Crystal; Symmetry; Case; Functional; Remark; Calculated min. direct gap [eV]; experiment
HfLaNO2; Pmma, no. 51; at 6 gigapascals; PBE0@PBE; -; 3.199; HfLaNO2 (Pnma) at ambient pressure: band gap 3.35 eV
ZrCe3O8; C2/c, no. 15; ε_biax = +3.6% in the (010) plane; r2SCAN0; -; 4.384; -
PbSnSr2O6; Fm-3m, no. 225; -; r2SCAN+rVV10; -; 0.456; -
VNbO5; Pm; -; GW (G0W0@PBEsol); -; 2.787; -
ordered SnS1.5Se0.5; Ima2, no. 46; ε_biax = +1% in the (001) plane; HSE06@PBE; -; 1.501; -
ZrHfBa2O6; P4/mmm, no. 123; with the lattice vectors of Sr2HfZrO6; GGA-PBE; -; 3.520; -
ordered Si0.5Ge0.25Sn0.25; P-4m2, no. 115; ε_biax = -2.4% in the (001) plane; GGA-PBE; doubtful: the gap is so narrow that the bands may be crossed or inverted; 0.301; -
Zr3Ge3N8; C2, no. 5; under biaxial strain of +1% in the (100) plane, other dimensions fixed; B3LYP; -; 3.163; -
ordered Sc0.75Al0.25N; P-6m2, no. 187; -; HSE; -; 2.951; -
Al2O3; R-3, no. 148; -; HSE06@PBE; -; 7.562; Al2O3 (α (corundum), R-3c): band gap 9.0 eV (approximate value)
ZrO2; Pca21, no. 29; uniaxially strained by -0.8% along [001]; GGA-PBE; -; 3.985; unstrained ZrO2 (monoclinic, P21/c): smallest direct gap 5.3 eV (electron energy loss spectroscopy)
ZnMg2O3; P-3m1, no. 164; uniaxially strained by +0.8% along [0001]; GW (G0W0@PBE); -; 5.248; -
YNaF4; R-3m, no. 166; -; GW (G0W0@PBEsol); -; 10.58; -
ringwoodite (Mg2SiO4); -; -; optB88-vdW; -; 4.780; Mg2SiO4 (forsterite, olivine, Pnma): band gap 8.8 eV (approximate)
ordered Cd0.5Zn0.5Te; P3m1, no. 156; uniaxially strained by +0.8% along [1-100]; GGA-PBEsol; -; 0.685; -
rutile SnO2; P42/mnm, no. 136; -; HSE06@PBE; -; 2.466; band gap 3.6 eV (tetragonal)
CsLiClBr; R3m; -; HSE06@PBE; -; 5.333; -
AlIn2Sc3N6; P3m1, no. 156; ε_biax = +0.75% in the (0001) plane; DFT-LDA; -; 1.199; -
zinc-blende Si0.5Ge0.5; F-43m, no. 216; -; optB86b-vdW; -; 1.337; -
hexagonal LaCl3; -; -; r²SCAN; -; 4.508; band gap 7.0 eV
TiSi2O6; C2; -3.6% uniaxial strain along [010], other dimensions held; GGA-PBEsol; -; 4.447; -
InLiSe2; Pna21, no. 33; -; HSE06@PBE; -; 2.549; band gap 2.85 eV
Ruddlesden-Popper ZrSr2O4; I4/mmm, no. 139; under biaxial strain of +2.4% in the (001) plane, other dimensions fixed; RPBE; -; 3.265; -
S; P3121, no. 152; -; r2SCAN+D3(BJ); -; 2.570; -